DFT results

formula	symmetry	case	measured	theory	remark	average volume per atom [Å³ per atom]
TlCoAlF6	P321, No. 150	-	-	PBE+U	-	14.1
Co2InSn	P4mm	at 4 GPa	-	DFT (PBEsol)	-	15.4
wurtzite InN	P63mc	-	volume 15.39 Å³/atom (diffraction)	DFT (LDA)	-	15.0
Ag	Fm-3m	-	volume 17.06 Å³/atom (diffraction)	DFT (PBE)	-	17.8
NaLaHf2O6	P4/mmm, No. 123	-	-	optB88-vdW	-	13.7
BaAl4	I4/mmm, No. 139	at 1 GPa	-	DFT (PBEsol)	-	22.6
Sc5Ga2N7	R-3m	-	-	WC	-	10.8
Al7N2P3As2	Cm	at 6 GPa	-	DFT (LDA)	-	16.1
Th2Al	I4/mcm	-	-	r2SCAN+D3(BJ)-ATM	-	27.8
PbSe	Cmcm, No. 63	-	PbSe (Fm-3m): volume 28.67 Å³/atom (298 K, diffraction)	GFN1-xTB (tight binding)	doubtful: it relaxed to a cell whose proportions differ from the given one's by over 8%	26.0
MnFeNi2	Pmm2	-	-	MACE-MPA-0 (machine-learned potential)	-	11.6
BaMnF4	Cmc2_1, No. 36	-	volume 15.93 Å³/atom (255 K, diffraction)	MACE-MPA-0 (machine-learned potential)	-	17.1
TiCo2Be	Fm-3m, No. 225	+2.25% biaxial strain in the (110) plane	-	PET-OMat-S (machine-learned potential)	-	11.2
CsRbSnF6	P3m1, No. 156	-	-	DFT (PBEsol)	-	18.0
In4GaAl2Sb7	R3m	-	-	DFT (PBE)	-	33.7
ordered InP0.5As0.5	P3m1, No. 156	P3m1 order with 17% unlike pairs	-	GFN1-xTB (tight binding)	-	27.3